LiBGeO4 (I-4): theory against experiment

Lattice constant a. Calculations give 4.499 Å with HSE06, 4.496 Å with r2SCAN, 4.551 Å with PBE and 4.513 Å with PBEsol. Experiment gives 4.508 Å (powder XRD).

Lattice constant c. Calculations give 6.9 Å with PBEsol, 6.908 Å with r2SCAN, 6.989 Å with PBE and 6.931 Å with HSE06. In the lab it is 6.898 Å and 6.901 Å (diffraction).

Volume. Calculations give 10.28 Å³/atom with optPBE-vdW, 9.98 Å³/atom with r2SCAN+U, 10 Å³/atom with AFQMC on the volume (with the RPA's size correction), 9.702 Å³/atom with LDA, 10.35 Å³/atom with PET-OMat-S (machine-learned potential), 9.852 Å³/atom with r2SCAN+D3(BJ), 10 Å³/atom with HSE06, 9.98 Å³/atom with r2SCAN, 10.34 Å³/atom with PBE, 10.06 Å³/atom with SevenNet-0+D3(BJ) (machine-learned potential), 10.39 Å³/atom with SevenNet-l3i5 (machine-learned potential), 9.86 Å³/atom with r2SCAN+rVV10, 10.03 Å³/atom with PBEsol and 10.07 Å³/atom with PET-OMat-S+D3(BJ) (machine-learned potential). Measurements give 9.99 Å³/atom (diffraction).

Static dielectric constant. Calculations give 6.2 with r2SCAN+rVV10, 6.289 with r2SCAN, 6.712 with PBE and 6.562 with PBEsol. In the lab it is 6.28 (polycrystal, 97% dense, Hakki-Coleman microwave resonator).